Simulation summary

formula & space group & theory & volume [Å³/atom] & expt. \\
\hline
triclinic Cs4Ag2VPS8 & P1 & r2SCAN & 31.9 & - \\
monoclinic Mn2CrS3 & C2/c & r2SCAN & 16.7 & - \\
WRe4OsC3 & P63mc & r2SCAN & 11.6 & - \\
triclinic CaAgSe2 & P1 & r2SCAN & 24.5 & - \\
triclinic TiP3N6 & P1 & r2SCAN+rVV10 & 10.9 & - \\
orthorhombic Ni2TaSi & Pmn21 & r2SCAN & 12.5 & - \\
monoclinic CsTe3I & C2 & r2SCAN & 43.5 & - \\
orthorhombic TiWSi & Fddd & r2SCAN & 14.7 & - \\
LiWO3 & Pnma & r2SCAN+U & 10.3 & - \\
monoclinic Sr2AlS3 & C2/m & r2SCAN & 27.1 & - \\
trigonal CuC & P-3m1 & r2SCAN+rVV10 & 10.0 & - \\
Tl2Hg3Te4 & C2/c & PBEsol & 31.2 & volume 31.42 Å³/atom (293 K, diffraction) \\
triclinic V2SiSe5 & P1 & r2SCAN+rVV10 & 23.3 & - \\
trigonal Mn3Co6Ge2P & P-3m1 & r2SCAN & 11.3 & - \\
tetragonal Ni5B3 & P4/mmm & r2SCAN & 9.0 & - \\
orthorhombic LaY2GaO6 & Pmmm & r2SCAN & 14.7 & - \\
tetragonal Ti2FeN & P4/nmm & r2SCAN & 11.9 & - \\
orthorhombic silver aluminum telluride & Pmc21 & r2SCAN & 30.7 & AgAlTe2 (I-42d): volume 29.31 Å³/atom (diffraction) \\
monoclinic KAl2SbO6 & C2/m & r2SCAN+rVV10 & 12.8 & - \\
Ba2CuSe3 & P4/nmm & r2SCAN & 29.5 & - \\
Mn4SiO10 & P42/mnm & r2SCAN+U & 8.9 & - \\
triclinic AgVNO5 & P-1 & r2SCAN+U+rVV10 & 12.2 & - \\
tetragonal ZrNb3Fe8 & I-42d & r2SCAN & 14.0 & - \\
tetragonal Tl4TiO4 & I-4 & r2SCAN & 19.3 & - \\
trigonal In2Ge2S3 & P3m1 & r2SCAN+rVV10 & 23.7 & - \\
triclinic Sr3LaScN4 & P-1 & r2SCAN & 19.3 & - \\
WOSe & P312 & r2SCAN+rVV10 & 16.1 & - \\
Mn2Sb2O7 & Fd-3m & r2SCAN+U & 11.9 & Mn2Sb2O7 (P3121): volume 11.81 Å³/atom (diffraction) \\
CdFe2Te4 & P21 & r2SCAN & 32.1 & - \\
tetragonal AgAsSe3 & I4/mmm & r2SCAN+rVV10 & 23.6 & - \\
monoclinic LaNbS4 & C2/c & r2SCAN+rVV10 & 23.3 & - \\
zircon-type lutetium phosphate & I41/amd & r2SCAN & 11.5 & volume 11.40 Å³/atom (diffraction) \\